DFT results

[HSE06 hybrid DFT] Ca2Sb2O7 in Imma: theoretical least direct gap = 4.05 eV, theoretical band gap with spin-orbit coupling = 3.76 eV [expt.: band gap 3.9 eV (weberite)]
[HSE06+D3] Cu2InGaTe4 in I-4: theoretical least direct gap = 1.42 eV, theoretical band gap with spin-orbit coupling = 1.16 eV, density = 6.18 g/cm³, energy above competing phases = 4 meV/atom [expt.: Cu2InGaTe4 (alloy, I-42d): band gap 1.27 eV (film, optical absorption)]
[HSE06 hybrid DFT] Hg2CdTe3 in Cc: theoretical least direct gap = 0.48 eV
[HSE06 hybrid DFT] monoclinic N4O3Si3Y2 in P2_1: theoretical least direct gap = 5.12 eV
[HSE06 hybrid DFT] trigonal BaMg2N2 in P-3m1: theoretical least direct gap = 2.29 eV, theoretical band gap with spin-orbit coupling = 1.93 eV
[HSE06 hybrid DFT] tetragonal CsN2Ta in I-42d: theoretical least direct gap = 3.26 eV [expt.: CsN2Ta (Fd-3m): band gap 2.2 eV (powder, diffuse reflectance)]
[HSE06+D3] rhombohedral ordered GeTe0.5Se0.5 in R3m: theoretical least direct gap = 0.96 eV, theoretical band gap with spin-orbit coupling = 0.60 eV, density = 5.88 g/cm³, energy above competing phases = 31 meV/atom
[HSE06+D3] monoclinic CdCu2SSe3Si in Cm: theoretical least direct gap = 1.85 eV, theoretical band gap with spin-orbit coupling = 1.80 eV, density = 5.34 g/cm³, energy above competing phases = 3 meV/atom
[HSE06 hybrid DFT] AgCu2NbSe4 in P-42m: theoretical least direct gap = 2.71 eV, theoretical band gap with spin-orbit coupling = 2.12 eV, density = 5.18 g/cm³, energy above competing phases = -6 meV/atom
[HSE06 hybrid DFT] Tl4Zn3F10 in I4/mmm: theoretical least direct gap = 4.78 eV
[HSE06 hybrid DFT] double perovskite La2MnO6Ti: theoretical least direct gap = 3.09 eV, theoretical band gap with spin-orbit coupling = 3.08 eV
[HSE06 hybrid DFT] cubic CaF2: theoretical least direct gap = 9.72 eV [expt.: smallest direct gap 12.1 eV (far-UV reflectance)]